Task: estimate the DFT (PBEsol) result for ZnAl3 (P4/mmm).
Answer: cell volume per atom 15.7 A^3/atom

As measured, BaAl2Ge2 (I4/mmm) has a volume of 23.56 Å³/atom (diffraction).
Q: What does SevenNet-l3i5 (machine-learned potential) give for BaAl2Ge2 (I4/mmm) (remark: doubtful: it relaxed to a cell whose proportions differ from the given one's by over 8%)?
A: The cell volume per atom is 24.2 A^3/atom.

Task: estimate the HSE06 hybrid DFT result for the (1 0 0) Au2Cu2SnSb surface (I4mm) (6.2 Å thick layer).
Answer: calculated bandgap energy 0.00 eV

Q: What does r2SCAN meta-GGA give for the (0 1 0) GaAl2P2Sb surface (Cm) (4.0 Å thick layer)?
A: The calculated direct band gap is 2.256 eV.

Task: estimate the PET-MAD-S 1.6 (machine-learned potential) result for V_Si^{0} (site 3 of 11) in Ge5Si11 (Cm) (Ge-rich limit, 32-atom supercell) (remark: doubtful: a label or description may not fit the structure that was computed).
Answer: formation enthalpy 3.12 eV

Task: estimate the DFT-LDA result for the (111) surface of Ag3ZnIn8 (Pm-3m) (7.5 Å film) (remark: doubtful).
Answer: density of states within about 0.2 eV of the Fermi energy 0.372 states/eV per atom

Task: estimate the HISS result for Bi_Te (next to 2 V and 1 Zr) in a sheet of ZrV2Te6 (substitution level 1/18) (remark: doubtful).
Answer: total spin moment m_s of the cell 11.22 μ_B

Task: estimate the r2SCAN+rVV10 result for Ni3Pd3AgBi (Amm2).
Answer: cell volume per atom 14.5 A^3/atom

Task: estimate the BLYP result for the (1 1 0) NbPd surface (P4/mmm) (9.8 Å thick layer) (remark: doubtful: it includes the strain energy of another functional's geometry).
Answer: E_surf 1.52 J/m²

Task: estimate the HSE06 hybrid DFT result for a neutral Sn-on-Pd antisite in PdCuSn2 (P-3m1) (36-atom cell).
Answer: density of states within about 0.4 eV of the Fermi energy 0.285 states/eV per atom

Task: estimate the r2SCAN meta-GGA result for the (1 1 0) Pd2AuBi surface (Fm-3m) (4.6 Å thick layer).
Answer: average distance from each atom to its closest neighbor 2.745 Å, height difference between the highest and lowest nuclei in the film 2.628 Å and shortest nearest-neighbor distance 2.732 Å

Q: What does rVV10 give for V_Se^{0} (site 2 of 5) in W3MoSe5Te3 (P1) (24 atoms per supercell, pure elements as reference) (remark: doubtful: it relaxed to a cell whose proportions differ from the given one's by over 8%)?
A: The formation enthalpy is 2.98 eV.

Task: estimate the DFT (PBEsol) result for Co_Fe in FePt2Ni (P4/mmm) (substitution level 1/8).
Answer: density of states within about 0.4 eV of the Fermi energy 0.990 states/eV per atom, electron spin polarization in an energy window around E_F -49.56 %, total spin moment m_s of the cell 36.2 μ_B and maximum spin magnetic moment on a single atom 3.166 μ_B

Task: estimate the HSE06 hybrid DFT result for P_O (site 4 of 11) in Bi4Ta2O11 (P-1) (substitution level 1/22).
Answer: unit cell dimension a 6.728 Å, lattice parameter b 7.632 Å, c-axis length 10.10 Å, ⟨d_NN⟩ at the dopant site 2.566 Å and volume change per atom 1.926 %

Task: estimate the BLYP result for a thin film exposing the (110) face of B4CO4 (≈12-Å-thick layer with the outermost O substituted by S, indices in the ordered crystal's lattice basis).
Answer: calculated direct band gap 2.422 eV

Q: What does HSE06 hybrid DFT give for CoPd2PtSe6 (R-3)?
A: The calculated bandgap energy is 0.00 eV.